DFT results

Task: estimate the r²SCAN+rVV10 result for Rb2Tl3Br5 (C2/m).
Answer: volume 37.4 Å³ per atom

Q: What does r2SCAN give for TiVAu (P4/nmm)?
A: The states at the Fermi level is 1.01 per eV per atom.

Q: What does r2SCAN give for Zr2RuPdSb2 (I-42d, tetragonal)?
A: The mean electron mass is 0.87 electron masses.

Task: estimate the r²SCAN+rVV10 result for LaYH2Cl4 (P-6m2).
Answer: computed least direct gap 4.38 eV

Q: What does r2SCAN give for Ti2Si (I4/mcm, tetragonal)?
A: The volume is 15.4 Å³ per atom.

Q: What does r2SCAN give for Nb6RuZn (I4/mmm, tetragonal)?
A: The plasma frequency is 4.32 eV, the rms Fermi velocity is 4.19 ×10⁵ m/s, the resistivity times mean free path is 11.8 ×10⁻¹⁶ Ω m², the lowest plasma frequency is 2.89 eV, the highest plasma frequency is 4.88 eV and the resistivity times mean free path along best axis is 9.21 ×10⁻¹⁶ Ω m².

Task: estimate the r2SCAN result for CaZn3Al4 (P4/mmm, tetragonal).
Answer: wavelength (dip in reflectance) 700 nm and reflectance (dip in reflectance) 46 %

Task: estimate the r2SCAN result for Ta3W (P4/mmm, tetragonal).
Answer: interband ε2 (3 eV) 17 and interband ε2 (5 eV) 16

Task: estimate the r²SCAN+U result for barium manganese tetrafluoride (I41/amd, tetragonal).
Answer: largest spin moment within a sphere 4.07 μB
In the lab, BaMnF4 (Cmc21) shows an ordered moment of 4.8 μB (for Mn, neutron diffraction).

Task: estimate the r2SCAN result for LaMg3Ge2 (C2/m, monoclinic).
Answer: elastic constant (C44) 31.4 GPa, elastic constant (C55) 29.2 GPa, elastic constant (C66) 38.8 GPa, elastic constant (C15) -2.8 GPa, elastic constant (C25) 10.3 GPa and elastic constant (C35) 3.1 GPa

Task: estimate the r²SCAN+rVV10 result for Rb4LaU3Te8 (R-3m).
Answer: nearest neighbours (U–Te) 3.19 Å, nearest neighbours (La–Te) 3.23 Å and nearest neighbours (Rb–Te) 3.61 Å

Task: estimate the r2SCAN result for Yb2CoIr3 (R-3m, rhombohedral).
Answer: states at Fermi level with spin-orbit coupling 2.63 per eV per atom

Q: What does r2SCAN give for Ca3W3N5 (P-1, triclinic)?
A: The mean Bader charge (Ca) is 1.44 e, the mean Bader charge (W) is 1.29 e and the mean Bader charge (N) is -1.64 e.

Task: estimate the r2SCAN result for Zr3FeAl3Ge2 (P-62m, hexagonal).
Answer: quadrupole coupling size (Ge) 23.6 MHz and highest NQR line (Ge) 3.94 MHz

Q: What does r2SCAN give for ZrTaRu2Si2 (Pm)?
A: The volume is 15.2 Å³ per atom.

Task: estimate the r2SCAN result for TaCoAu2 (P4mm, tetragonal).
Answer: electrons per atom (filled shells, Ta 5d) 4.1, band centre from the Fermi level (filled shells, Ta 5d) -2.97 eV, electrons per atom (filled shells, Co 3d) 7.7, band centre from the Fermi level (filled shells, Co 3d) -2.81 eV, electrons per atom (filled shells, Au 5d) 9.6 and band centre from the Fermi level (filled shells, Au 5d) -5.13 eV

Task: estimate the r2SCAN result for Y2IrPd (Fm-3m, cubic).
Answer: colour CIELAB (L*) 78, colour CIELAB (a*) 1, colour CIELAB (b*) 16 and colour CIELAB (C*) 16

Task: estimate the r2SCAN result for Cu2TiGa (F-43m).
Answer: volume 13.4 Å³ per atom

Q: What does r²SCAN+rVV10 give for C16H28CuN2O10S4 (P-1, triclinic)?
A: The magnetisation is 0.021 T.

Task: estimate the r²SCAN+rVV10 result for Pr4N2Te3 (Pnma, orthorhombic).
Answer: electron mass (along a) 0.78 m_e, electron mass (along b) 0.92 m_e and electron mass (along c) 1.0 m_e

Task: estimate the r²SCAN+rVV10 result for C16H18Cl2N4 (P-1, triclinic).
Answer: volume 9.5 Å³ per atom
As measured, C16H18Cl2N4 (P-1) has a volume of 10.34 Å³/atom (295 K, diffraction).

Q: What does HSE06 give for Ag2MnAuBr6 (R3, rhombohedral)?
A: The sizes of the largest moments within atomic spheres (Mn) is 4.49 μB, the sizes of the largest moments within atomic spheres (Ag) is 0.16 μB and the sizes of the largest moments within atomic spheres (Au) is 0.10 μB.

Q: What does r2SCAN give for La3Rh4Bi2Sb2 (P-3m1, trigonal)?
A: The electrons per atom (filled shells, Bi 6s) is 1.7, the band centre from the Fermi level (filled shells, Bi 6s) is -11.28 eV, the electrons per atom (filled shells, Bi 6p) is 3.1, the band centre from the Fermi level (filled shells, Bi 6p) is -3.27 eV, the electrons per atom (filled shells, Sb 5s) is 1.5 and the band centre from the Fermi level (filled shells, Sb 5s) is -9.53 eV.

Task: estimate the r2SCAN result for CsRb(BH4)2 (P-3m1, trigonal).
Answer: electron density of states mass 1.4 m_e, effective density of conduction states at 300 K 4.2e+19 per cm³, distance to the next conduction band 0.43 eV, hole mass 6.8 m_e, hole density of states mass 13 m_e and effective density of valence states at 300 K 1.2e+21 per cm³

Q: What does r²SCAN shifted to the HSE06 gap give for CoPTe (Pca21, orthorhombic)?
A: The refractive index at 589 nm (along a) is 5.85, the refractive index at 589 nm (along b) is 6.15 and the refractive index at 589 nm (along c) is 5.82.

Q: What does r²SCAN+U give for Sr3LaMn4O12 (Im-3m, cubic)?
A: The mean Bader basin volume (Sr) is 15.0 Å³, the mean Bader basin volume (La) is 16.7 Å³, the mean Bader basin volume (Mn) is 6.7 Å³ and the mean Bader basin volume (O) is 11.4 Å³.

Task: estimate the r²SCAN+rVV10 result for Fr2LiH3 (Cmcm, orthorhombic).
Answer: field gradient Vzz (Fr) 13.8 ×10²¹ V/m², field gradient's asymmetry (Fr) 0.27, field gradient Vzz (Li) -0.123 ×10²¹ V/m², field gradient's asymmetry (Li) 0.57, quadrupole coupling size (Li) 0.119 MHz and highest NQR line (Li) 0.062 MHz

Task: estimate the HSE06 result for TlBiP2Se6 (P21/c).
Answer: computed least direct gap 1.87 eV, computed band gap with spin-orbit coupling 1.41 eV and computed least direct gap with spin-orbit coupling 1.47 eV
Experimentally, it has a band gap of 1.27 eV (powder, 295 K, diffuse reflectance) and a band gap of 1.23 eV (powder, 295 K, diffuse reflectance).

Task: estimate the r2SCAN result for NiPt (P-1, triclinic).
Answer: sizes of spin moments (with spin-orbit coupling, Ni) 0.95 μB, sizes of spin moments (with spin-orbit coupling, Pt) 0.33 μB and net spin moment (with spin-orbit coupling) 1.20 μB per formula unit

Q: What does r²SCAN+rVV10 give for Ba3As2P (P-62m, hexagonal)?
A: The electron density of states mass is 0.45 m_e, the effective density of conduction states at 300 K is 7.6e+18 per cm³, the distance to the next conduction band is 0.61 eV, the hole mass is 1.5 m_e, the hole density of states mass is 2.2 m_e and the effective density of valence states at 300 K is 8.2e+19 per cm³.

Q: What does r2SCAN give for SrSnB12 (Fm-3m, cubic)?
A: The energy of formation is -0.16 eV per atom.

Task: estimate the r2SCAN result for Mg3Si2 (P4/mbm, tetragonal).
Answer: mean Bader charge (Mg) 1.53 e and mean Bader charge (Si) -2.29 e